Computed values

According to HSE06, BaPdTe2 (Cmcm) has a theoretical minimum vertical gap between the valence and conduction bands of 0.36 eV.

According to r²SCAN+U, Co3Fe6Ga3O16 (Pm) has a theoretical minimum vertical gap between the valence and conduction bands of 0.46 eV.

According to HSE06, AuBr (Cmcm) has a theoretical minimum vertical gap between the valence and conduction bands of 3.33 eV.

According to HSE06, Pb3Cl5F (Imm2) has a theoretical minimum vertical gap between the valence and conduction bands of 4.52 eV, a calculated density of 5.31 g/cm3 and an E_compound − E_competing phases of 38 meV atom⁻¹.

At the r2SCAN level, stannite-type CuMn2InSe4 (I-42m) shows a theoretical minimum vertical gap between the valence and conduction bands of 1.18 eV.

At the HSE06 level, Li3Mn2ZnAs3 (P3m1) shows a theoretical minimum vertical gap between the valence and conduction bands of 2.14 eV.

At the r²SCAN+U level, Ba2CoUO6 (Fm-3m) shows a theoretical minimum vertical gap between the valence and conduction bands of 1.78 eV.

According to HSE06, LiTaO2F2 (I-4m2) has a theoretical minimum vertical gap between the valence and conduction bands of 5.06 eV.

According to r²SCAN+D4, HTeOF5 (P21) has a theoretical minimum vertical gap between the valence and conduction bands of 4.48 eV.

According to HSE06, caesium hexafluoroantimonate (CsSbF6) (R-3) has a theoretical minimum vertical gap between the valence and conduction bands of 7.92 eV.

In experiments on AgSbO3 (Fd-3m), the band gap is 2.3 eV (powder, spectroscopic ellipsometry). According to HSE06, AgSbO3 (P-31c) has a theoretical minimum vertical gap between the valence and conduction bands of 1.75 eV.

As measured, AgTaS3 (phase not stated) has a density of 6.82 g/cm³ (orthorhombic, layered). According to r²SCANh, AgTaS3 (Cmcm) has a theoretical minimum vertical gap between the valence and conduction bands of 0.85 eV, a calculated density of 6.87 g/cm3 and an E_compound − E_competing phases of 2 meV atom⁻¹.

According to r²SCAN+U, Na5Mn4O10 (P1) has a theoretical minimum vertical gap between the valence and conduction bands of 2.01 eV.

According to r2SCAN, Rb2AgAlC6 (Pmm2) has a theoretical minimum vertical gap between the valence and conduction bands of 3.14 eV.

At the PBE level, Na2LuIO6 (P21/c) shows a theoretical minimum vertical gap between the valence and conduction bands of 2.39 eV.

At the r²SCAN+U level, manganese(III) arsenate (MnAsO4) (C2/c) shows a theoretical minimum vertical gap between the valence and conduction bands of 1.96 eV.